MgY2SnO6 (R-3) | DFT (PBEsol) | E_f -2.89 eV per atom
CaAg5In (I-4m2) | BEEF-vdW | E_f -0.17 eV per atom
SrNi2As2 (I4/mmm, #139), +1.5% (100) biaxial strain | r2SCAN meta-GGA | mean atomic volume 18.6 Å³/atom
BaSrPdMg (R3m, #160) | PET-OMat-S (machine-learned potential) | E_f -0.38 eV per atom
FeRu3Pt4 (I4/mmm, #139) | r2SCAN meta-GGA (remark: not the ground state; doubtful) | Debye temperature from elastic constants 393.9 K
K2MgZnAs2 (P-4m2) | DFT (PBEsol) | bulk elastic modulus 29 GPa
ordered YSc0.5In0.5N2 (Pmm2, #25), under uniaxial strain of -1.2% in the [001] direction | HSE06 hybrid DFT | calculated band-gap energy 1.83 eV
ordered Cd0.75Mg0.25Se0.5Te0.5 (P3m1, #156) | DFT (PBEsol) | me* 0.08 m0
Ba6Se3TeS2 (C2/m, #12), -3% (001) biaxial strain | DFT (PBEsol) | mean atomic volume 33.7 Å³/atom
ordered TiW0.5Mo0.5SSe3 (Pmm2, #25), -2% (010) biaxial strain | r2SCAN meta-GGA | electronic density of states near the Fermi level (within about 0.4 eV) 0.472 states/eV per atom
ordered Sr0.5Ca0.5Rh2Sn2 (Cmmm, #65) | HSE12s | electronic density of states near the Fermi level (within about 0.2 eV) 0.277 states/eV per atom
ZnRhCuSi (F-43m, #216) | r2SCAN-L | mean atomic volume 13.0 Å³/atom
Ba2ZrSnO6 (Fm-3m, #225) | r2SCAN meta-GGA | ν_VRH 0.245 | polycrystalline longitudinal elastic wave velocity vl 6.663 km s⁻¹ | isotropic aggregate VS 3.870 km s⁻¹ | Debye temperature from elastic constants 524.4 K
KAl2NbO6 (C2/m) | DFT-LDA (remark: doubtful) | mh* (harmonic average over directions) 1.614 m0
tetragonal GeO2 | optB88-vdW | mean atomic volume 10.0 Å³/atom; vs lab value: volume = 9.22 Å³/atom (diffraction)
YLuO3 (Pnma, #62) | HSE06 hybrid DFT | calculated band-gap energy 6.11 eV
Ba2SrRuO6 (I4/m, #87), -1% (001) biaxial strain | SOGGA11 (remark: not the ground state) | electronic density of states near the Fermi level (within about 0.2 eV) 0.571 states/eV per atom | spin polarization near the Fermi level 95.77 % | maximum atom-resolved spin moment 1.250 μB | E(ε) − E(0) 1.822 meV per atom | mean biaxial stress (tension positive) -1.381 GPa
Sr2Sc2O2S3 (C2/m) | DFT (PBEsol) | static εr 15.9
Sc3Co2Ni (P4/mmm) | r2SCAN+rVV10 | net spin moment 0.14 Bohr magnetons per atom
white tin (Sn) | PET-OMAD-S (machine-learned potential) (remark: without LO-TO splitting) | highest phonon wavenumber at q = 0 (without LO–TO splitting) 130 cm-1; vs lab value: highest zone-centre phonon = 125.1 cm⁻¹ (beta-Sn, body-centred tetragonal, 300 K, Raman scattering)
HfZn3 (I4/mmm, #139) | r2SCAN+SOC | electronic density of states near the Fermi level (within about 0.4 eV) 0.294 states/eV per atom
SbSe (P-3m1, #164), keeping the SbS lattice | rVV10 | lowest zone-centre optic mode frequency (negative when imaginary) 27.78 cm-1
Cs2LiYBr6 (Fm-3m, #225) | GW (G0W0 from r2SCAN) | calculated direct gap Eg,dir 6.845 eV; vs lab value: band gap = 5.7 eV
ordered Si0.5Ge0.5 (Imm2, #44) | GFN1-xTB (tight binding) | mean atomic volume 24.3 Å³/atom
Ba6GeO8 (Fm-3m, #225) | HLE17 | me* 0.51 m0
ordered MgS0.5Se0.5 (I41/amd, #141), at 2 GPa | HSE06 hybrid DFT | lowest zone-centre optic mode frequency (negative when imaginary) 99.02 cm-1
BeAg2SiSe4 (I-4) | DFT-LDA | me* 0.13 m0
Bi2S2Te (I4/mmm, #139) | HISS | calculated band-gap energy 0.00 eV
ordered Mg0.5Hg0.5SnP2 (I-4, #82), under uniaxial strain of +0.8% in the [001] direction | HSE06 hybrid DFT | calculated band-gap energy 1.32 eV
BaAgGa3 (I4mm, #107), +2.4% biaxial (001) strain at constant perpendicular cell length | BLYP | electronic density of states near the Fermi level (within about 0.2 eV) 0.520 states/eV per atom | E(ε) − E(0) 6.122 meV per atom | mean biaxial stress (tension positive) 1.617 GPa
Zr2PS2 (C2/m) | HSE03+SOC | calculated band-gap energy 0.00 eV
Pd5Zn (P-62m, #189) | PET-MAD-S 1.6 (machine-learned potential) | E_f -0.23 eV per atom